DFT results

compound & symmetry & system & method & remark & result & experiment \\
\hline
B$_{2}$NP & P3m1, trigonal & (11-20)-plane biaxial strain: +3% & DFT (PBEsol) & - & volume 9.1 Å³ per atom & - \\
Al$_{3}$Pt$_{2}$Pd & P4/mmm, tetragonal & fixed PdNi$_{2}$Al$_{3}$ cell & DFT (PBEsol) & - & density of states within about 0.2 eV of the Fermi level 0.298 states/eV per atom; Drude plasma energy (mean over directions) 7.761 eV; Drude plasma energy (in the basal plane) 8.009 eV; Drude plasma energy (along c) 7.239 eV; resistivity times mean free path, ρλ (mean over directions) 8.272 10⁻¹⁶ Ω m²; resistivity times mean free path, ρλ (in the basal plane) 7.545 10⁻¹⁶ Ω m² & - \\
Mg3Y3ZnSi2 & P-62m & - & r2SCAN meta-GGA & - & density of states within about 0.2 eV of the Fermi level 0.476 states/eV per atom & - \\
W$_{2}$TaTiSi$_{2}$ & Fmm2, orthorhombic & - & r2SCAN+SOC & - & volume 14.9 Å³ per atom & - \\
WAlYO$_{6}$ & P312, trigonal & - & DFT (PBEsol) & - & elastic constant C13 107.3 GPa; elastic constant C33 204.6 GPa; elastic constant C44 77.49 GPa; Poisson's ratio (Hill average) 0.301; longitudinal speed of sound in a polycrystal 6.538 km/s; transverse speed of sound in a polycrystal 3.488 km/s & - \\
ZnO & R3m & - & rigid-ion Morse (force field) & without LO-TO splitting & highest zone-center phonon 670 cm⁻¹ & ZnO (P63mc): highest zone-centre phonon = 551.7 cm⁻¹ (single crystal, 10 K, inelastic neutron scattering) \\
HfAgKF$_{6}$ & P312, trigonal & - & PET-MAD-S 1.6 (machine-learned potential) & - & bulk modulus 24 GPa & - \\
CaZr2TeO8 & Cmmm & +3% biaxial strain in the (001) plane & HSE06 hybrid DFT & - & calculated smallest direct gap 4.073 eV; energy relative to the unstrained cell 22.31 meV/atom; mean in-plane stress, positive in tension 8.983 GPa & - \\
Hg$_{4}$SSe$_{3}$ & P3m1, trigonal & - & HISS+SOC & doubtful: the gap is so narrow that the bands may be crossed or inverted & calculated band gap 0.12 eV & - \\
NbNi2Si2 & I4/mmm & - & mBEEF & - & calculated band gap 0.00 eV & - \\
InCdAsS & R3m, rhombohedral & uniaxial strain ε = -1.5% along [0001] & HSE06 hybrid DFT & - & mean transverse strain 0.385 % & - \\
stannite CdCu$_{2}$SiTe$_{4}$ & I-42m, tetragonal & (001)-plane biaxial strain: +1.5% & DFT (PBEsol) & - & lowest optical phonon at the zone centre (negative if imaginary) 41.69 cm⁻¹ & - \\
PbIn$_{2}$CaBr$_{6}$ & R3, rhombohedral & - & HLE17 & - & electron effective mass 2.16 electron masses & - \\
RbKNaP & P63mc & - & LDA (VWN) & - & calculated smallest direct gap 0.201 eV & - \\
Al$_{4}$CuIr$_{2}$Mo & P4mm, tetragonal & - & r2SCAN+D3(BJ) & - & volume 13.5 Å³ per atom & - \\
PdNb$_{3}$ & Pm-3n, cubic & - & r2SCAN meta-GGA & - & highest zone-centre vibration of the computed cell 246.2 cm⁻¹; Poisson's ratio (Hill average) 0.327; longitudinal speed of sound in a polycrystal 5.692 km/s; transverse speed of sound in a polycrystal 2.883 km/s; elastic Debye temperature 372.1 K & - \\
In$_{4}$GaAs$_{2}$Bi$_{3}$ & R3m, rhombohedral & - & r2SCAN meta-GGA & doubtful; metallic, and in good metals electrons carry most of the heat; the lattice part leaves out scattering by electrons, so may be too high & mean lattice thermal conductivity at 300 K 3.195 W/(m K); lattice thermal conductivity along the c axis at 300 K 1.945 W/(m K); mean lattice thermal conductivity at 300 K with a single isotope of each element 3.200 W/(m K) & - \\
iridium (Ir) & - & +1.6% [110] uniaxial strain, lateral dimensions fixed & HSE06 hybrid DFT & - & density of states within about 0.2 eV of the Fermi level 0.737 states/eV per atom; mean Fermi velocity 9.361 10⁵ m/s & - \\
zinc-blende ZnS & F-43m & -1% biaxial strain in the (111) plane & HSE06 hybrid DFT & - & calculated smallest direct gap 3.419 eV & unstrained ZnS (cubic, F-43m): band gap = 3.68 eV (298 K) \\
Ba3NBi & P63/mmc & - & DFT (PBEsol) & - & volume 32.7 Å³ per atom & - \\
SnCd$_{2}$S$_{3}$ & Immm, orthorhombic & - & DFT (PBEsol) & - & density 5.805 g/cm³; mean distance to the nearest neighbour 2.702 Å; lattice constant a 3.892 Å; lattice constant b 5.579 Å; lattice constant c 11.58 Å; mean distance from Cd to its 6 nearest neighbours 2.733 Å & - \\
hawleyite (cadmium sulfide) & - & +1.5% shear deformation between [110] and [001] & evGW@r2SCAN & - & calculated band gap 2.46 eV & unstrained CdS (zincblende, F-43m): band gap = 2.4 eV (300 K, direct) \\
Cd$_{3}$S$_{2}$Se & R3m, rhombohedral & - & HSE06 hybrid DFT & - & calculated band gap 1.73 eV & - \\
BeLi$_{2}$SiTe$_{4}$ & I-4, tetragonal & under an applied pressure of 2 GPa & HISS & - & calculated band gap 2.40 eV & - \\
Zr2NbCo2 & Immm & +1.2% biaxial strain in the (001) plane & r2SCAN meta-GGA & without LO-TO splitting & highest zone-center phonon 236 cm⁻¹ & - \\
W$_{2}$ZrHfGe$_{2}$ & I4mm, tetragonal & - & PET-OMAD-S (machine-learned potential) & without LO-TO splitting & highest zone-center phonon 248 cm⁻¹ & - \\
Al$_{4}$N$_{3}$As & R-3m, rhombohedral & - & r2SCAN meta-GGA & without LO-TO splitting & highest zone-center phonon 781 cm⁻¹ & - \\
ZnNiLa$_{2}$Si$_{2}$ & Pmm2, orthorhombic & - & DFT (PBEsol) & doubtful: it relaxed to a cell whose proportions differ from the given one's by over 8%; without LO-TO splitting & highest zone-center phonon 326 cm⁻¹ & - \\
Ag$_{2}$CaS$_{4}$ & I4$_{1}$/a, tetragonal & - & r2SCAN meta-GGA & - & volume 21.3 Å³ per atom & - \\
Ga$_{2}$Mo$_{2}$LaC & P4/mmm, tetragonal & fixed LaMo$_{2}$Si$_{2}$C cell & HSE06 hybrid DFT & - & density of states within about 0.2 eV of the Fermi level 0.342 states/eV per atom & - \\
XA-type CoFe$_{2}$Si & - & (001)-plane biaxial strain: +1.5% & HSE06 hybrid DFT & doubtful: the run may have ended in a false, metastable or unconverged electronic or spin state & lowest optical phonon at the zone centre (negative if imaginary) -501.4 cm⁻¹ & - \\
Y$_{4}$CS$_{2}$ & Cmmm, orthorhombic & - & HSE03 & - & density of states within about 0.2 eV of the Fermi level 0.411 states/eV per atom & - \\